Computed values

Calculations on trigonal V2NiCoAs4 [P-3m1, #164] (keeping the CoNiV2P4 lattice) with r2SCAN yield an average DOS within approximately ±0.2 eV of the Fermi level of 0.490 states/eV per atom. Calculations on rhombohedral Al5GaInN7 [R3m, #160] with PET-OMAD-S (machine-learned potential) yield a softest optical mode frequency at q = 0 (negative if unstable) of 61.95 cm⁻¹. With BEEF-vdW, we obtain for In3GaAs4 [I4/mmm] an average DOS within approximately ±0.2 eV of the Fermi level of 0.568 states/eV per atom. Calculations on Zr3TiO8 [I-42m] (+1.6% biaxial strain in the (001) plane) with rigid-ion Morse (force field) yield a strain energy per atom of 10.71 meV per atom and an average in-plane stress (tensile positive) of 9.296 GPa. With r2SCAN, we obtain for monoclinic Ni4TiZrHfAs3P [Pm, #6] (under biaxial strain of +2% in the (001) plane, other dimensions fixed) (remark: doubtful: the average over energy may be far from the value at the Fermi level itself, and can even change the other way) an average DOS within approximately ±0.4 eV of the Fermi level of 0.385 states/eV per atom. Calculations on monoclinic W2TaHfSi4C8 [Cm, #8] with PBEsol yield a ΔEf of 0.11 eV/atom. With r2SCAN, we obtain for orthorhombic Sc2S2Se [Immm, #71] (sheared by +3% between the [001] and [100] axes) an electron effective mass of 0.49 m₀. Calculations on rhombohedral Sn5In2 [R-3m, #166] with PET-OMat-S (machine-learned potential) yield a volume of 28.3 A^3/atom. Calculations on orthorhombic Ga5NiMoTa [Pmm2, #25] with PBEsol yield an average DOS within approximately ±0.2 eV of the Fermi level of 0.463 states/eV per atom. Calculations on orthorhombic FeMnGe2 [Cmmm, #65] with r2SCAN yield a magnetic moment of 0.93 μ_B/atom. Calculations on cubic InTe [Pm-3m, #221] with HSE06 yield an average DOS within approximately ±0.2 eV of the Fermi level of 0.433 states/eV per atom and a mean Fermi velocity ⟨vF⟩ of 9.467 10⁵ m/s. With LDA, we obtain for cubic MgCoTi2 [F-43m, #216] an average DOS within approximately ±0.2 eV of the Fermi level of 1.963 states/eV per atom, a mean Fermi velocity ⟨vF⟩ of 1.360 10⁵ m/s, a maximum local spin moment of 0.000 μB and a spin polarization near the Fermi level of 70.22 %. With PET-OMat-S (machine-learned potential), we obtain for orthorhombic Mo3NbC4 [Fmm2, #42] a volume of 10.7 A^3/atom. With r2SCAN, we obtain for rhombohedral Al3In4As6Sb [R3m, #160] a harmonic average of the effective mass of holes over crystal directions of 0.183 m₀. With PET-OMAD-S (machine-learned potential), we obtain for orthorhombic ordered Mg0.4Zn0.6S0.8Se0.2 [Imm2, #44] a volume of 21.1 A^3/atom. With HSE06, we obtain for Pb4Hg2SeTe5 [Cm] a computed direct gap Eg,dir of 1.458 eV. With r2SCAN, we obtain for beta-WSi2 (-1% axial strain in the [0001] direction) a strong-absorption onset (α = 10 μm⁻¹) of 1.267 eV, a reflectance (589 nm) of 54.23 %, a refractive index at a wavelength of 589 nm of 5.713, a k at 589 nm of 2.205, a refractive index at a wavelength of 193 nm of 2.603 and a k at 193 nm of 3.598. In the lab, unstrained WSi2 (C11b, I4/mmm) shows a refractive index of 1.159 (single crystal, at 193.7 nm, in the basal plane, reflectivity and ellipsometry). Calculations on cubic Ni2SiSe4 [Fd-3m, #227] with r2SCAN yield a density ρ of 5.818 g/cm³, an average nearest-neighbor distance of 2.396 Å, a unit cell dimension a of 10.18 Å and a d_avg (Se site to first-shell neighbours) of 2.374 Å. Calculations on tetragonal PtPd2V3 [P4/mmm, #123] (+2.4% axial strain in the [110] direction) with mBEEF yield an average DOS within approximately ±0.2 eV of the Fermi level of 0.753 states/eV per atom. Calculations on trigonal ordered TiVS0.5Se3.5 [P3m1, #156] (keeping the Ti2Mo2SSe7 lattice) with SOGGA yield a magnetic moment of 0.14 μ_B/atom. Calculations on Y2Pt4ZnPb3 [P-4m2] with r2SCAN yield a density ρ of 12.57 g/cm³, an average nearest-neighbor distance of 2.792 Å, a unit cell dimension a of 4.146 Å, a c of 12.64 Å and a d_avg (Pb site to first-shell neighbours) of 2.784 Å. With PET-OMAD-S (machine-learned potential), we obtain for monoclinic ordered Cd0.75Zn0.25Te0.5Se0.5 [Pm, #6] (P1 atomic arrangement with 58% mixed pairs) a shear sound speed (polycrystalline) of 1.674 km/s and a Debye temperature from elastic constants of 181.3 K. With MACE-MPA-0 (machine-learned potential), we obtain for trigonal Zr4Si2CN [P-3m1, #164] a softest optical mode frequency at q = 0 (negative if unstable) of 85.93 cm⁻¹. Calculations on Hf2CoIr2NiAl2 [P-4m2] with r2SCAN yield a ΔEf of -0.86 eV/atom. With HISS, we obtain for trigonal HfTa2Ge3C6 [P3m1, #156] a computed E_gap of 0.00 eV. With rev-vdW-DF2, we obtain for trigonal As5SbS4Te5 [P3m1, #156] a ΔEf of -0.07 eV/atom. With r2SCAN, we obtain for tetragonal Pb2Ag2Sr [P4/nmm, #129] (remark: doubtful) an average DOS within approximately ±0.2 eV of the Fermi level of 0.497 states/eV per atom. Calculations on orthorhombic HgCl2 [Pnma, #62] ((100) biaxial strain, ε = +1.5%) with evGW0@r2SCAN yield a computed direct gap Eg,dir of 5.874 eV. Experiment gives unstrained HgCl2 (Pnma) an optical gap of 4.45 eV (300 K, optical absorption edge). Calculations on 1T-PtS2 [P-3m1, #164] with optB88-vdW yield a volume of 19.1 A^3/atom. Measurements on it find a volume of 18.26 Å³/atom (diffraction). Calculations on Y3TiO6 [R3] with PBEsol yield an average DOS within approximately ±0.2 eV of the Fermi level of 0.506 states/eV per atom, a spin polarization near the Fermi level of 99.39 % and a maximum local spin moment of 0.621 μB. With LDA, we obtain for SnSeO [P31] (+1% biaxial strain in the (0001) plane) an electron effective mass of 0.27 m₀. With r2SCAN, we obtain for a 2D form of CrOCl (uniaxial strain of -1% in the sheet plane, transverse to the shortest primitive vector) a maximum local spin moment of 2.913 μB, a strain energy per atom of 1.418 meV per atom and a uniaxial stress as force per unit width (positive for tension) of -2.039 N/m.